Computed values

TiVO(PO₄) in No. 15
functional: a study of an altermagnet's splitting in HSE06 (with r2SCAN's k-mesh correction)
remark: from a coarse k-mesh
mean altermagnetic splitting in HSE06: 0.052 eV

EuPd₂As₂ in No. 139
functional: r²SCAN
largest atomic moment: 6.80 μB
magnetisation: 0.00 T
size of the spin polarisation at Fermi level: 0.0 %
lead of parallel spins over the best other order: -11 meV per magnetic atom

LaPtAs in I4/mmm
functional: PBE
volume: 22.6 Å³ per atom

Ti₂VMo in No. 216
functional: PBE
volume: 15.6 Å³ per atom

Ti₄MoGeB₂ in No. 140
functional: r²SCAN
bulk modulus: 171 GPa

GaAl3N4 in Pmn21
functional: HSE06
calculated least direct gap: 4.98 eV
density: 4.04 g/cm³
energy above competing phases: 2 meV/atom
measured: GaAl3N4 (alloy, P63mc): band gap 5.2 eV (film, doped, 295 K, photoluminescence)

Na₂FeCl₄ in No. 55
functional: r2SCAN+U
net magnetic moment: 0.00 μB per atom

CsYS₄ in No. 125
functional: HSE06
calculated least direct gap: 2.23 eV

ReMnSi in Pnma
functional: r²SCAN
formation energy: -0.27 eV per atom

Cs₃Fe₂Te₄F in No. 44
functional: r2SCAN+rVV10
largest atomic moment: 3.43 μB
magnetisation: 0.00 T
lead of parallel spins over the best other order: -370 meV per magnetic atom

NiGaF₆ in No. 148
functional: r2SCAN+U
density: 4.42 g/cm³

RbKMg₂F₆ in No. 225
functional: HSE06
formation energy: -3.39 eV per atom

SrSnSe₂ in No. 14
functional: r2SCAN+rVV10
volume: 29.3 Å³ per atom

AuAt₂Cl in No. 8
functional: r2SCAN+rVV10
net magnetic moment: 0.00 μB per atom

LuZr₂SbO₄ in No. 123
functional: r²SCAN
density: 7.65 g/cm³
cohesive energy: 6.78 eV/atom
states at Fermi level: 0.219 per eV per atom

Ho₅Tl₃ in No. 62
functional: r²SCAN
volume: 28.4 Å³ per atom

LiBiO₂ in No. 129
functional: HSE06
calculated least direct gap: 1.68 eV

CrCl3 in P63/mcm
functional: r²SCAN
magnetisation μ0M in r2SCAN: 0.00 T

Hg₇Al₂Br₈ in No. 2
functional: r2SCAN+D4
volume: 32.2 Å³ per atom

MnF3 in C2/m
functional: r2SCAN+U
net magnetic moment: 0.00 μB per atom

MnMoSCl₃ in No. 15
functional: r2SCAN+U
volume: 22.7 Å³ per atom

cesium tetraiodoaluminate (CsAlI₄) in No. 14
functional: HSE06
calculated least direct gap: 4.81 eV
density: 3.40 g/cm³

calcium chloride (CaCl₂) in No. 189
functional: DD-r2SCANH
excess of the least direct gap over the band gap by DD-r2SCANH: 0.06 eV

K₂AgCuF₆ in No. 123
functional: r²SCAN
remark: the magnetic order is undecided
net magnetic moment: 0.11 μB per atom